NbZrO4 (space group P-4m2, No. 115), neutral missing Zr atom, 24-atom cell, from the pure elements | MACE-MPA-0 (machine-learned potential) | formation energy E_f: 4.9 eV
ZrHfSnBaO6 (space group Fmm2, No. 42) | DFT (PBEsol) (remark: doubtful) | hole effective mass (harmonic mean over directions): 2.286 m0
BiSnSbTe4 (space group R3m, No. 160) | r2SCAN+rVV10 | me*: 0.14 m0
epsilon-indium monoselenide | r2SCAN meta-GGA | calculated bandgap: 0.7 eV; vs experimental value: band gap 1.31 eV (4 K, near-band-edge photoluminescence peak)